DFT results

formula, symmetry, case, functional, result, expt.
Rb2Pd3Se4, Fddd, +1% uniaxial strain along [010], DFT-PBEsol, unit cell dimension a 6.314 Å; unit-cell parameter b 11.19 Å; lattice parameter c 26.93 Å; calculated density 5.627 g/cc; mean nearest-neighbour distance 2.709 Å; shortest Rb–X distance (X in the first shell) 3.607 Å, "Rb2Pd3Se4 (Fddd): a = 11.076 Å (Guinier X-ray powder diffraction, on the paper's own axes)"
B2 PdCu, Pm-3m, -, DFT-PBE, ΔE_f -0.12 eV atom⁻¹, formation enthalpy = -25.3 kJ/mol
LiGaS2, R-3m, -, DFT-PBE, electron band mass 0.45 m₀, -
2H-WTe2, P63/mmc, -0.75% uniaxial strain along [1-100], HSE06@PBE, computed minimum direct energy gap 1.438 eV, -
L12 TiNi3, -, -, DFT-PBE, Fermi velocity averaged over the Fermi surface 2.573 10⁵ m/s, -
A15 Ti3Hg, -, -, DFT-PBEsol, density of states N(E) averaged over approximately E_F ± 0.2 eV 0.864 states/eV per atom, -
inverse perovskite Sr3PbO, -, -, PBE+D3(BJ), longitudinal wave speed c_L in a polycrystal 3.968 km/s; transverse sound velocity v_t of the polycrystalline aggregate 2.506 km/s; elastic-constant Debye temperature T_D 270.8 K, -
WAsI, Pm, -, r²SCAN+D3(BJ), shortest I–X distance (X in the first shell) 2.700 Å; first-shell I bond distance (max.) 2.820 Å, -